Computed values

Measurements on Mo (Im-3m) find a product of resistivity and mean free path of 6.2 10⁻¹⁶ Ω m² (film, 295 K, by Fuchs' model, Fuchs-Sondheimer fit of resistivity against thickness). Measurements on unstrained Mo (Im-3m) find a plasma energy of 7.5 eV and a plasma energy of 7.46 eV (by Drude fit to optical constants). According to DFT-PBEsol, Mo in Im-3m (+3% uniaxial strain along [111]) has a DOS within ~0.2 eV of EF of 0.618 states/eV per atom, a ⟨vF⟩ of 8.087 10⁵ m/s, a polarization-averaged intraband plasma energy of 8.716 eV, an ωp (basal plane) of 8.686 eV, a Drude ħω_p (c-axis component) of 8.777 eV and an orientation-averaged ρλ product of 5.950 10⁻¹⁶ Ω m².

At the DFT-PBE level, the hafnium molybdenum tungsten carbide HfMoWC2 in R3m, rhombohedral shows a DOS within ~0.2 eV of EF of 0.650 states/eV per atom.

At the revPBE level, the Ag-Cu-Pt compound AgCuPt in F-43m, cubic shows a DOS within ~0.2 eV of EF of 0.350 states/eV per atom.

At the DFT-PBEsol level, Nb3In in Pm-3n shows a DOS within ~0.2 eV of EF of 1.506 states/eV per atom.